Simulation summary

BiFe2InO6 [R3] / r²SCAN+U / theoretical bandgap energy 2.04 eV
In4GaI5 [I4/m] / r²SCAN+rVV10 / theoretical bandgap energy 1.28 eV
KLiThBr6 [P-31c] / HSE06 / theoretical bandgap energy 5.63 eV
Fe2(HPO3)3 (ferric phosphite) [P63/m] / HSE06 / theoretical bandgap energy 4.17 eV
Ce2Ti2O5Se2 [I4/mmm] / HSE06 / theoretical bandgap energy 0.34 eV
K4U3PuS8 [R-3m] / r²SCAN+rVV10 / theoretical bandgap energy 0.00 eV
TaNb3Se2 [C2/m] / HSE06 / theoretical bandgap energy 0.00 eV
MnSb2Se4 [C2/m] / HSE06 / theoretical bandgap energy 1.35 eV; vs experimental value: band gap = 0.31 eV (powder, infrared diffuse reflectance)
CuMg14MnO16 [Pmmm] / HSE06 / theoretical bandgap energy 0.13 eV
Ni5FeO4(BO3)2 [Pmc21] / r²SCAN+U / theoretical bandgap energy 0.21 eV
CsGaMo2O8 [P-3m1] / r²SCAN / theoretical bandgap energy 4.49 eV
Rh2RuO6 [P42/mnm] / HSE06 / theoretical bandgap energy 0.00 eV
C16H16 [P21/c] / HSE06 / theoretical bandgap energy 3.26 eV
CuIn2SeS3 [P1] / HSE06 / theoretical bandgap energy 0.17 eV
KInGe2O6 [C2/c] / HSE06 / theoretical bandgap energy 4.36 eV
Rb3LuP2 [Ibam] / HSE06 / theoretical bandgap energy 1.46 eV
Eu2ThH8 [Immm] / HSE06 / theoretical bandgap energy 0.93 eV
YPt4GaAl2 [R-3m] / r²SCAN / theoretical bandgap energy 0.00 eV
C3H7N2NaO5 [P212121] / HSE06 / theoretical bandgap energy 5.40 eV
KHg2InS4 [I222] / HSE06 / theoretical bandgap energy 2.61 eV
Hf2Pd3Au3 [R32] / r²SCAN / theoretical bandgap energy 0.00 eV
Na5AgGe2S7 [C2/c] / HSE06 / theoretical bandgap energy 2.94 eV
Cs3UI2Cl6 [C2/m] / HSE06 / theoretical bandgap energy 1.69 eV
Y20Si12C [P2/m] / r²SCAN / theoretical bandgap energy 0.00 eV
YCrO4 (yttrium chromate(V)) [P21/c] / HSE06 / theoretical bandgap energy 2.24 eV
NaMg(SO4)F·2H2O [P21/m] / HSE06 / theoretical bandgap energy 7.20 eV
Sr2CdPuO6 [P21/c] / HSE06 / theoretical bandgap energy 2.66 eV
C8H14N4O4 [P-1] / HSE06 / theoretical bandgap energy 3.91 eV
Y2FeSbO7 [Imma] / HSE06 / theoretical bandgap energy 3.40 eV
Sr2CuPdO5 [Cmc21] / r²SCAN+U / theoretical bandgap energy 0.37 eV
LaPTe [Pnma] / HSE06 / theoretical bandgap energy 1.00 eV
K3HBr2 [P-3m1] / HSE06 / theoretical bandgap energy 4.60 eV